## AuTi3N (Pm-3m), under biaxial strain of +3% in the (001) plane
r²SCAN results
volume: 14.5 Å³ per atom

## Mo6Ti (R-3m)
r2SCAN+D3(BJ) results
volume: 15.4 Å³ per atom

## Ga3Al2AsSb4 (Imm2), -1.5% uniaxial strain along [010]
PET-OMat-S (machine-learned potential) results
volume: 28.5 Å³ per atom

## ordered GaP0.5As0.5 (P3m1), under biaxial strain of -0.5% in the (0001) plane
GFN1-xTB (tight binding) results
volume: 23.0 Å³ per atom

## ScBrI2 (C2/m), 6 GPa
DFT-LDA results
volume: 27.5 Å³ per atom

## Na3PoF (Pm-3m)
GGA-PBEsol results
volume: 21.4 Å³ per atom

## rhombohedral Ni3Se2 (R32)
r²SCAN results
volume: 14.9 Å³ per atom
measured: volume 15.22 Å³/atom (diffraction)

## γ-potassium nitrate
SevenNet-0 (machine-learned potential) results
volume: 16.4 Å³ per atom
measured: volume 15.92 Å³/atom (diffraction)

## MoBa3O6 (C2/m), under biaxial strain of +1.5% in the (001) plane
SevenNet-l3i5 (machine-learned potential) results
volume: 17.9 Å³ per atom

## Sn3SeS5 (P3m1), under biaxial strain of +0.75% in the (0001) plane
PET-MAD-S 1.6+D3(BJ) (machine-learned potential) results
volume: 23.6 Å³ per atom

## ordered Ga0.25Al0.75As0.5P0.25Sb0.25 (Pm), under biaxial strain of +1% in the (001) plane
r²SCAN results
volume: 24.2 Å³ per atom

## MoPAs (Cmc21), -2.25% biaxial strain in the (001) plane
DFT-LDA results
volume: 14.9 Å³ per atom

## Pd5Mg (Cmmm), 4.5 GPa
HSE results
volume: 14.7 Å³ per atom

## t-selenium
PET-MAD-S 1.6+D3(BJ) (machine-learned potential) results
volume: 27.5 Å³ per atom
measured: volume 27.26 Å³/atom (diffraction)

## Sc3InN4 (Pm-3m)
MACE-MPA-0 (machine-learned potential) results
volume: 11.8 Å³ per atom

## Cu5Au3 (Cmmm), under biaxial strain of -2.4% in the (001) plane
MACE-MPA-0 (machine-learned potential) results
volume: 14.2 Å³ per atom